DFT results

crystal, symmetry, system, theory, calculated band-gap energy [eV], observed
Ag1 K1 O3 Si1, "C2/c, monoclinic", "(001) face, 7.5 Å thick", PBE0@PBE, 4.60, -
Cu2 Si2 Th1, "I4/mmm, tetragonal", -, r2SCAN+D3(BJ)-ATM, 0.00, -
zinc-blende InP, "F4̄3m, cubic", -, HSE06@PBE, 1.11, "band gap 1.34 eV (zincblende, 300 K, direct)"
O8 Si1 Ti1 Zn4, "F4̄3m, cubic", -, PBE+U, 2.99, -
β-Nb₂N, -, "(101̄0) face, 13.7 Å thick", GGA-PBEsol, 0.00, "bulk Nb2N (phase not stated): band gap 0 eV (a metal, no gap)"
phenacite-type Ge₃N₄, -, "(0001) face, 6.2 Å thick", GGA-PBE, 1.01, -
B1 Ga1 P2, "P3m1, trigonal", "(112̄0) face, 5.3 Å thick", HSE06@PBE, 0.75, -
Ge1 O4 Si1, "P2₁, monoclinic", -, GGA-PBEsol, 4.40, -
L12 TiNi₃, "Pm3̄m, cubic", "(111) face, 8.2 Å thick", r2SCAN+rVV10, 0.00, -
C2 Si1, "P3m1, trigonal", "(112̄0) face, 7.4 Å thick", LDA, 0.00, -
B1 W2, "I4/mcm, tetragonal", -, PW91, 0.00, "band gap 0 eV (a metal, no gap)"
TlI, Cmcm, -, rev-vdW-DF2, 1.99, band gap 2.8 eV
C3 Hf2 Ta1, "C2/m, monoclinic", "(100) face, 13.6 Å thick", GGA-PBE, 0.00, -
Al6 As4 P1 Sb1, "Cm, monoclinic", -, HSE, 2.15, -
Si4 Ta1 Ti1, "Amm2, orthorhombic", "(010) face, 5.3 Å thick", PW91, 0.00, -
MgSn2O3, P21/m, "(010) surface, 6.0 Å film", PBE0@PBE, 3.09, -
Cl1 N1 Zn2, "Pna2₁, orthorhombic", "(010) face, 3.6 Å thick", GGA-PBEsol, 1.95, bulk Cl1 N1 Zn2 (Pna21): band gap 3.21 eV
CsKO, F-43m, -, HSE06@PBE, 3.46, -
Hf2 S2 Se1 Te1, -, isolated sheet, HSEsol, 1.08, -
C2 Si1 Ta1, "R3m, rhombohedral", "(112̄0) face, 8.0 Å thick", GGA-PBE, 0.00, -
wurtzite ZnS, -, "(112̄0) face, 7.7 Å thick", GGA-PBE, 2.64, bulk ZnS (P63mc): band gap 3.87 eV
Ca1 O2 Sr1, "P6̄m2, hexagonal", -, GGA-PBE, 3.13, -
In1 Te1, "P6̄m2, hexagonal", "isolated sheet, number of layers: 1", GGA-PBEsol, 1.50, "In1 Te1 (P63/mmc): band gap 2.1 eV (film, 1 layer, scanning tunnelling spectroscopy)"
cubic Rb₂GeF₆, -, -, rSCAN, 7.23, -